Simulation summary

Q: What does r2SCAN+rVV10 give for Ca2LaNbO6 (R3) (+2% isotropic strain within the (0001) plane)?
A: The computed direct gap E_g,dir is 4.241 eV.

Task: estimate the r2SCAN+rVV10 result for V3Mn6Zn2Cd (Cmmm) (remark: doubtful: it includes the strain energy of another functional's geometry).
Answer: formation enthalpy -0.18 eV/atom

Q: What does r2SCAN+rVV10 give for AuCoP (P4/nmm)?
A: The formation enthalpy is -0.06 eV/atom.

Q: What does r2SCAN give for WRu2Ni (I4/mmm)?
A: The frequency of the lowest Γ-point optical mode (negative values denote imaginary frequencies) is 130.2 cm-1.

Q: What does optB86b-vdW give for Pt3Cu2 (R-3m) (under 16 GPa)?
A: The V/N is 13.2 Å³ per atom.

Task: estimate the MACE-MPA-0 (machine-learned potential) result for ordered Ba0.5Ca0.5AgSn (Imm2) ((100) biaxial strain, ε_∥ = -2.25%, ε_⊥ = 0).
Answer: frequency of the lowest Γ-point optical mode (negative values denote imaginary frequencies) 42.69 cm-1

Task: estimate the r2SCAN result for NaLi2BiBr6 (R-3) (+2.25% biaxial strain in the (0001) plane).
Answer: strain perpendicular to the (0001) plane -2.003 %

Q: What does r2SCAN give for Ba2Co2Zn (R-3m) (remark: without LO-TO splitting)?
A: The maximum zone-center phonon frequency (no LO-TO splitting) is 257 cm-1.

Q: What does PBEsol give for NbTi3N4 (Pmmm)?
A: The frequency of the lowest Γ-point optical mode (negative values denote imaginary frequencies) is 164.7 cm-1.

Q: What does PBEsol+D3(BJ) give for ordered GaTe0.5S0.5 (R3m)?
A: The electron effective mass m* is 0.21 m_0.

Q: What does PBEsol give for ordered Mg0.5Zn0.5BeS2 (P-42m)?
A: The bulk modulus B is 80 GPa.

Task: estimate the r2SCAN result for NaGeSb (P3m1) (remark: doubtful: the gap is so narrow that the bands may be inverted).
Answer: orientationally averaged effective hole mass (harmonic average) 0.307 m_0

Task: estimate the PBEsol+SOC result for α-Sr2VO4 (I4/mmm).
Answer: net magnetization 0.12 μ_B/atom

Task: estimate the r2SCAN result for Sc3FeRh2 (P4/mmm) (remark: doubtful; without LO-TO splitting).
Answer: maximum zone-center phonon frequency (no LO-TO splitting) 306 cm-1

Q: What does PET-OMAD-S (machine-learned potential) give for Sc2AlN3 (Pmmn)?
A: The V/N is 10.2 Å³ per atom.

Q: What does BLYP give for Ge2N2O (Cmc2_1)?
A: The V/N is 14.8 Å³ per atom.
Measurements on Ge2N2O (Cmc21) find a volume of 13.68 Å³/atom (diffraction).